Calculated properties

Crystal	Symmetry	System	Method	Remark	Result	expt.
Ga7N3As4	R3m, no. 160	under 4 GPa	DFT-LDA	-	density of states within about 0.4 eV of the Fermi level 0.074 states/eV per atom	-
MnSrSeO6	P312, no. 149	-	DFT-LDA	doubtful: it includes the strain energy of another functional's geometry	energy of formation -1.9 eV per atom	-
cesium hexachlorostannate	I4/mmm, no. 139	initialized in the P21/c phase	PET-MAD-S 1.6 (machine-learned potential)	-	volume 32 Å³ per atom	Cs2SnCl6 (Fm-3m): volume = 30.77 Å³/atom (diffraction)
zirconium cobalt silicide (ZrCoSi)	Pnma, no. 62	under biaxial strain of -1.2% in the (010) plane	r2SCAN meta-GGA	-	lattice constant a 6.377 Å; lattice constant b 3.881 Å; lattice constant c 6.991 Å; density 6.843 g/cm³; mean distance to the nearest neighbour 2.444 Å; shortest distance from Si to its first shell of neighbours 2.309 Å	-